## B2 CoFe
the RPA on formation and cohesion (on r2SCAN's orbitals) results
RPA cohesive energy: 4.34 eV/atom

## FeB-type MnB in Pnma
DFT (r2SCAN) results
maximum on-site magnetic moment: 2.15 μB
saturation magnetic polarisation Js: 1.46 T
Fermi-level spin polarization magnitude: 28 %
energy by which FM order is favored over the best competing order: 112 meV per magnetic atom
observed: saturation moment per atom = 0.92 μB (10 K, vibrating sample magnetometry)

## CdAlBiTe in R3m, temperature: 900, bands: hse06, carriers: electrons, doping: 19
strained cells' levels (r2SCAN, without spin-orbit coupling) results
CBM deformation potential E_def: 6.2 eV

## orthorhombic Sn2Pd3Sb in No. 63
r2SCAN+rVV10 results
magnetic moment: 0.00 μB/atom